Formula, Symmetry, Case, Theory, V/N [Å3/atom], measured
orthorhombic Co5B2, No. 65, -, DFT (PBEsol), 8.8, -
hexagonal PtIr3Ge2, No. 187, -, DFT (r2SCAN), 14.6, -
rhombohedral Ga13C2, No. 166, -, PET-OMat-S (machine-learned potential), 20.5, -
tetragonal BaCu2O2, No. 141, uniaxial strain ∥ [001]: +2%, hybrid DFT (HSE06), 16.7, unstrained BaCu2O2 (I41/amd): volume = 16.48 Å³/atom (diffraction)